monoclinic Cd2Hg2SSe2Te [No. 5] by HISS+SOC -> hole effective mass m_h* harmonically averaged over directions 0.185 m₀, energy of mixing ΔE_mix (reference states: Cd4SSe2Te and Hg4SSe2Te, both in space group I-42m) 0.521 meV/atom
orthorhombic FrCs3Cl4 [No. 65] by PBEsol (remark: doubtful) -> hole effective mass m_h* harmonically averaged over directions 1.599 m₀
tetragonal K5AgO2Po [No. 123] by r²SCAN -> hole effective mass m_h* harmonically averaged over directions 1.626 m₀
rhombohedral MgHgO2 [No. 166] by LDA -> hole effective mass m_h* harmonically averaged over directions 1.262 m₀, G_Hill 31.06 GPa, Young's modulus (Voigt–Reuss–Hill average) 85.56 GPa, C11 160.6 GPa, C12 56.26 GPa
monoclinic CaZnTeO5 [No. 15] by EV93 -> hole effective mass m_h* harmonically averaged over directions 1.977 m₀
orthorhombic SnSiO4 [No. 30] by r²SCAN (remark: doubtful) -> hole effective mass m_h* harmonically averaged over directions 1.953 m₀
rhombohedral ZnGeSe2 [No. 160] by rev-vdW-DF2 -> hole effective mass m_h* harmonically averaged over directions 0.670 m₀, G_Hill 20.86 GPa, Young's modulus (Voigt–Reuss–Hill average) 54.42 GPa, C11 78.82 GPa, C12 36.94 GPa
CdTiSeO6 [P312] by PBEsol (remark: doubtful) -> hole effective mass m_h* harmonically averaged over directions 2.008 m₀
wolframite-type gallium tantalate [No. 13] by PBEsol (remark: doubtful) -> hole effective mass m_h* harmonically averaged over directions 2.074 m₀
tetragonal GdOH [No. 129] by r²SCAN (remark: doubtful) -> hole effective mass m_h* harmonically averaged over directions 1.034 m₀
tetragonal KZn4P2As [No. 123] by PBEsol (remark: doubtful: the gap is so narrow that the bands may be inverted) -> hole effective mass m_h* harmonically averaged over directions 0.502 m₀
rhombohedral B5P2As2Sb [No. 160] by LDA -> hole effective mass m_h* harmonically averaged over directions 0.306 m₀
tetragonal cadmium thiogallate [No. 111] by PBEsol (remark: doubtful) -> hole effective mass m_h* harmonically averaged over directions 0.862 m₀; vs expt.: CdGa2S4 (I-4): hole mass 0.59 m_e (single crystal, 10 K, analysis of measured exciton spectra)
orthorhombic Cd3ZnTe2S2 [No. 25] by rSCAN -> hole effective mass m_h* harmonically averaged over directions 0.250 m₀
monoclinic GaIBr [No. 12] by r²SCAN+D3(BJ) -> hole effective mass m_h* harmonically averaged over directions 0.873 m₀, G_Hill 6.04 GPa, Young's modulus (Voigt–Reuss–Hill average) 15.17 GPa, max. Γ phonon freq. (computed cell) 306.0 cm⁻¹, polycrystalline Poisson's ratio ν (Hill average) 0.256
tetragonal Ca2HFCl2 [No. 115] by AM05 -> hole effective mass m_h* harmonically averaged over directions 1.350 m₀
cubic LiTaPtHg [No. 216] by mTASK -> hole effective mass m_h* harmonically averaged over directions 0.340 m₀
orthorhombic BaScAgSe3 [No. 63] by r²SCAN -> hole effective mass m_h* harmonically averaged over directions 0.448 m₀
tetragonal copper indium diselenide [No. 121] by r²SCAN -> hole effective mass m_h* harmonically averaged over directions 2.686 m₀; vs expt.: CuInSe2 (chalcopyrite, I-42d): hole mass 0.73 m_e
tetragonal MgBeGe2P4 [No. 82] by PBEsol -> hole effective mass m_h* harmonically averaged over directions 0.286 m₀, G_Hill 42.61 GPa, Young's modulus (Voigt–Reuss–Hill average) 108.1 GPa, C11 115.5 GPa, C12 57.11 GPa
SrAgPO4 [Cmcm] by PBEsol -> hole effective mass m_h* harmonically averaged over directions 1.480 m₀, G_Hill 26.15 GPa, Young's modulus (Voigt–Reuss–Hill average) 71.74 GPa, max. Γ phonon freq. (computed cell) 1024 cm⁻¹, polycrystalline Poisson's ratio ν (Hill average) 0.371, longitudinal wave speed c_L in a polycrystal 5.074 km s⁻¹
orthorhombic Hf2SnGeO8 [No. 21] by HLE17 -> hole effective mass m_h* harmonically averaged over directions 3.574 m₀
triclinic AgGaP2Se2S4 [No. 1] by rVV10 -> hole effective mass m_h* harmonically averaged over directions 0.750 m₀, G_Hill 14.41 GPa, Young's modulus (Voigt–Reuss–Hill average) 37.56 GPa, max. Γ phonon freq. (computed cell) 514.7 cm⁻¹, energy of mixing ΔE_mix (reference states: AgGaP2S6 and AgGaP2Se6, both in space group C2) 1.924 meV/atom, polycrystalline Poisson's ratio ν (Hill average) 0.303
K2AlTlTe4 [I-42m] by BEEF-vdW -> hole effective mass m_h* harmonically averaged over directions 0.735 m₀, G_Hill 9.77 GPa, Young's modulus (Voigt–Reuss–Hill average) 24.67 GPa, max. Γ phonon freq. (computed cell) 276.8 cm⁻¹, energy of mixing ΔE_mix (reference states: KTlTe2 and KAlTe2, both in space group I4/mcm) 7.038 meV/atom, polycrystalline Poisson's ratio ν (Hill average) 0.262
rhombohedral MgLaLuSiO6 [No. 146] by LMBJ (remark: doubtful) -> hole effective mass m_h* harmonically averaged over directions 2.027 m₀
orthorhombic Ba2MgAs2 [No. 36] by r²SCAN -> hole effective mass m_h* harmonically averaged over directions 0.459 m₀
monoclinic Sc2InAl2N5 [No. 12] by LDA -> hole effective mass m_h* harmonically averaged over directions 0.592 m₀
orthorhombic Cd2Mg2SSe3 [No. 38] by r²SCAN-L -> hole effective mass m_h* harmonically averaged over directions 0.455 m₀
YTl2BiSe2S2 [P2/m] by PBEsol -> hole effective mass m_h* harmonically averaged over directions 0.398 m₀, G_Hill 24.84 GPa, Young's modulus (Voigt–Reuss–Hill average) 63.24 GPa, max. Γ phonon freq. (computed cell) 238.7 cm⁻¹, energy of mixing ΔE_mix (reference states: YTl2BiS4 and YTl2BiSe4, both in space group P2/m) 2.005 meV/atom, polycrystalline Poisson's ratio ν (Hill average) 0.273
tetragonal Mo3WS12 [No. 75] by TM -> hole effective mass m_h* harmonically averaged over directions 7.276 m₀
monoclinic silver dithionate [No. 11] by LDA -> hole effective mass m_h* harmonically averaged over directions 1.516 m₀
monoclinic NaSbSe3 [No. 12] by PBEsol -> hole effective mass m_h* harmonically averaged over directions 0.201 m₀